Calculated properties

In the lab, unstrained Li2TiSiO5 (P4/nmm) shows a = 6.438, c = 4.4 Å (X-ray powder diffraction). PBEsol gives Li2TiSiO5 (P4/nmm) (-0.75% biaxial strain in the (001) plane) a lattice parameter along the a axis of 6.385 angstrom, a c-axis lattice parameter of 4.434 angstrom, a calculated density of 3.119 g/cc, a mean distance to the closest neighbouring atom of 1.743 angstrom, a distance from silicon to the closest atom in its first coordination shell of 1.636 angstrom and a d_max from Si to its first coordination shell of 1.636 angstrom.
PBEsol gives SrAu2S4 (I41/a, #88) (remark: doubtful: it includes the strain energy of another functional's geometry) a formation energy from the elements of -0.7 eV atom⁻¹.
PET-OMAD-S+D3(BJ) (machine-learned potential) gives Sb2As2Se3Te3 (Pm, #6) (uniaxial strain ∥ [100]: +1.2%) a strain energy per atom of 0.375 meV per atom and a stress along the uniaxial loading direction (positive for tension) of 0.395 GPa.
PW91 gives a sheet of MoTe2 (+0.75% uniaxial strain in its plane, at right angles to a shortest lattice vector) a density of states N(E) averaged over approximately EF ± 0.2 eV of 0.241 states/eV per atom.
As measured, unstrained TiO2 (anatase, I41/amd) has an electron mass of 1 m_e (single crystal). PBEsol predicts that rutile TiO2 (P42/mnm) (+3% shear strain between [001] and [100]) (remark: doubtful) has a conduction-band effective mass of 0.82 mₑ.
Experimentally, ZrO2 (P21/c) has a band gap of 5.5 eV. HSE06 gives baddeleyite (zirconia) a calculated bandgap of 5.2 eV.
PBE predicts that a sheet of GeSb2Te4 has a calculated bandgap of 0.4 eV.
PBE gives stannite-type Cu2CdSnTe4 a cell volume per atom of 31 Å³ per atom.
LDA gives V3PtZn8 (P4/mmm, #123) (remark: not the ground state; doubtful: it includes the strain energy of another functional's geometry) a formation energy from the elements of -0.1 eV atom⁻¹.
PBE predicts that ordered Hf0.5Ti0.5O2 (Pmmm, #47) (uniaxial strain ∥ [010]: +0.75%) has a harmonic mean of the directional hole effective masses of 2.445 mₑ, a strain energy per atom of 0.675 meV per atom and a stress along the uniaxial loading direction (positive for tension) of 2.795 GPa.
PET-OMat-S (machine-learned potential) predicts that ordered Ta0.5Nb0.5N (Imm2, #44) (Imm2 ordering, 58% unlike pairs) has an isotropic shear modulus μ (Hill approximation) of 219.4 GPa, a polycrystalline Young's modulus (Hill) of 539.5 GPa, a Voigt-Reuss-Hill Poisson ratio ν_VRH of 0.229, a longitudinal acoustic velocity (polycrystalline average) of 7.417 km/s, a shear sound speed (polycrystalline) of 4.395 km/s and a Debye temperature ΘD from the average sound velocity of 651.0 K.
rVV10 predicts that a 2D form of WMoSeTe3 (remark: doubtful) has an electron affinity of 3.7 eV.
LAK predicts that GaNbC2 (P63mc, #186) (ε_biax = -1.5% in the (11-20) plane) (remark: doubtful) has a harmonic mean of the directional hole effective masses of 0.752 mₑ.
r2SCAN predicts that Mg4TiSnO8 (P2/m, #10) (remark: doubtful) has a conduction-band effective mass of 2.33 mₑ.
HSE06@PBE predicts that In3GaAl2N6 (Cm, #8) has a calculated smallest valence-to-conduction band gap at the same k-point of 1.970 eV.
PBE predicts that PdSiAs (F-43m, #216) has a cell volume per atom of 18 Å³ per atom.
PBE predicts that half-Heusler yttrium platinum bismuthide (uniaxial [111] strain of +2%, laterally clamped) has a strain energy per atom of 4.175 meV per atom and a stress along the uniaxial loading direction (positive for tension) of 2.653 GPa.
PBEsol predicts that Sr2ZrSnO6 (P4/m, #83) (ε_biax = +1% in the (110) plane) has a conduction-band effective mass of 0.44 mₑ.
PBEsol predicts that Li4Au2GaPb (R3m) has a cell volume per atom of 16 Å³ per atom.
PBE predicts that RbHgCl3 (Pm-3m, #221) has a Voigt-Reuss-Hill Poisson ratio ν_VRH of 0.352, a longitudinal acoustic velocity (polycrystalline average) of 3.126 km/s, a shear sound speed (polycrystalline) of 1.495 km/s and a Debye temperature ΘD from the average sound velocity of 159.6 K.
rigid-ion Morse (force field) gives ordered Sn0.5Si0.5O2 (P21/c, #14) (uniaxial strain ∥ [100]: -1%) a cell volume per atom of 10 Å³ per atom.
MACE-MPA-0 (machine-learned potential) predicts that K5AgS3 (P-62m, #189) has a formation energy from the elements of -0.8 eV atom⁻¹.
PBE gives antifluorite Na2S (Fm-3m) (-1.6% biaxial strain in the (001) plane) a strain energy per atom of 2.606 meV per atom and an average in-plane stress (tensile positive) of -1.012 GPa.
vdW-DF2 predicts that NbMoAl4 (F222) has a calculated bandgap of 0.0 eV.